Simulation summary

Calculations on Ag3 Cd1 Ni1 Se4 (space group P-43m, #215) (collinear AFM, moments changing sign from one (001) plane to the next) with RPBE yield a volume of 26.3 Å3/atom.
With PBEsol, we obtain for H4 Li2 Pd1 (space group I4/mmm, #139) a static k value of 9.2.
Calculations on KBiTi2O6 (space group C2/m) with PBEsol+U yield an orientationally averaged effective hole mass (harmonic average) of 0.710 m_0.
With PBE, we obtain for TaWMo2 (space group P2/m) (-1% biaxial strain in the (001) plane) an a of 2.759 Å, a b-axis length of 4.460 Å, a unit-cell parameter c of 5.361 Å, a volumetric mass density of 14.21 g cm⁻³, an average nearest-neighbor distance of 2.744 Å and a d_min(W–first shell) of 2.739 Å.
Calculations on a sheet of MoSeTe (+1.2% biaxial strain in its plane) with HSE06@PBE yield a theoretical electronic band gap of 1.55 eV.
Calculations on Ge1 Ni1 Pt1 Si1 (space group Pmc21, #26) ((001) plane strained biaxially by +0.5%) with PBEsol yield a volume of 14.1 Å3/atom.
With WC, we obtain for Sn2GeSiO8 (space group Cmmm) (-1.5% biaxial strain in the (010) plane, other dimensions held) a theoretical minimum vertical band gap of 1.823 eV.
Calculations on Hf3 Se8 Sn1 (space group P-3m1, #164) ((0001) plane strained biaxially by +0.8%) with PBE+D3(BJ) yield an out-of-plane strain normal to (0001) of -0.556 %.
With PBEsol, we obtain for a sheet of Sb2 Sn1 Te4 (uniaxially strained in-plane by +6%, normal to a shortest lattice vector) an ionization energy of 4.88 eV.
Calculations on Hg1 Pb1 Te2 (space group P4/mmm, #123) with PBEsol yield a ΘD (elastic) of 151.6 K.
With LDA, we obtain for Al1 Ga2 O6 Sc1 (space group R3, #146) ((0001) plane strained biaxially by -0.75%) an orientationally averaged effective hole mass (harmonic average) of 2.054 m_0, an E_strained − E_unstrained of 1.638 meV/atom and an avg. in-plane stress (+ = tension) of -3.673 GPa.
With PBEsol, we obtain for Cu1 Ta1 (space group R-3m, #166) a DOS within ~0.2 eV of EF of 0.761 states/eV per atom and a mean magnitude of the group velocity on the Fermi surface of 5.420 10⁵ m/s.
Calculations on orthorhombic platinum monosilicide ([001] axis strained uniaxially by +0.8%) with PBE yield an a of 5.647 Å, a b-axis length of 3.614 Å, a unit-cell parameter c of 6.041 Å, a volumetric mass density of 12.03 g cm⁻³, an average nearest-neighbor distance of 2.439 Å and a d_min(Si–first shell) of 2.439 Å. Measurements on PtSi (Pnma) find a = 5.61, b = 3.6, c = 5.95 Å (powder, X-ray diffraction, on the paper's own axes). Measurements on unstrained PtSi (Pnma) find a density of 12.4 g/cm³ (300 K).
With PBEsol, we obtain for Cl1 O4 P1 Sn2 (space group Ama2, #40) ((001) plane strained biaxially by +0.8%) a volume of 17.5 Å3/atom. Experimentally, unstrained Cl1 O4 P1 Sn2 (Ama2) has a volume of 17.37 Å³/atom (diffraction).
With PBE, we obtain for Au1 Li1 Zn2 (space group Fm-3m, #225) (with the lattice vectors of AuScZn2) a DOS within ~0.2 eV of EF of 0.277 states/eV per atom, a mean magnitude of the group velocity on the Fermi surface of 11.89 10⁵ m/s, a Voigt–Reuss–Hill shear modulus of 17.92 GPa, a Young's modulus E in the Hill approximation of 47.93 GPa, a c11 of 53.55 GPa and a c12 of 46.88 GPa.
Calculations on Ge3SiO8 (space group P2/m) (+2% biaxial strain in the (100) plane, other dimensions held) with r2SCAN yield an electron effective mass of 0.28 m_0.
Calculations on In1 N2 Sc1 (space group I-42d, #122) with r2SCAN (remark: doubtful: it includes the strain energy of another functional's geometry) yield a formation energy from the elements of -0.99 eV atom⁻¹.
Calculations on TiAl3 (titanium trialuminide) (space group I4/mmm, #139) (with the lattice vectors of CuAl3) with PBEsol yield an average nearest-neighbor distance of 2.756 Å and a mean distance between the titanium site and the 12 closest atoms of 2.756 Å.
With PBE, we obtain for Ge3 Si2 (space group R3m, #160) ((0001) plane strained biaxially by -2.4%) (remark: doubtful: the gap is so narrow that the bands may be inverted) an electron effective mass of 0.28 m_0.
With PBEsol, we obtain for wurtzite magnesium monoxide (space group P63mc, #186) ([11-20] axis strained uniaxially by +1.6%) a volume of 11.8 Å3/atom. In experiments on unstrained MgO (Fm-3m), the volume is 9.34 Å³/atom (296 K, diffraction).
With PET-OMAD-S (machine-learned potential), we obtain for TiGe (space group P63/mmc) a volume of 20.9 Å3/atom.
Calculations on Al2 N5 Sc2 Y1 (space group R-3m, #166) with PET-OMat-S (machine-learned potential) yield a Voigt–Reuss–Hill shear modulus of 117.8 GPa, a Young's modulus E in the Hill approximation of 294.1 GPa, a c11 of 373.8 GPa, a c12 of 122.8 GPa, a c13 of 83.07 GPa and a c33 of 426.5 GPa.
With HSE06@PBE, we obtain for GaNbO4 (gallium orthoniobate) (space group Cmmm, #65) ((001) plane strained biaxially by +0.5%) a theoretical minimum vertical band gap of 3.461 eV.
Calculations on In3P2As (space group P3m1) with GFN1-xTB (tight binding) yield a volume of 27.0 Å3/atom.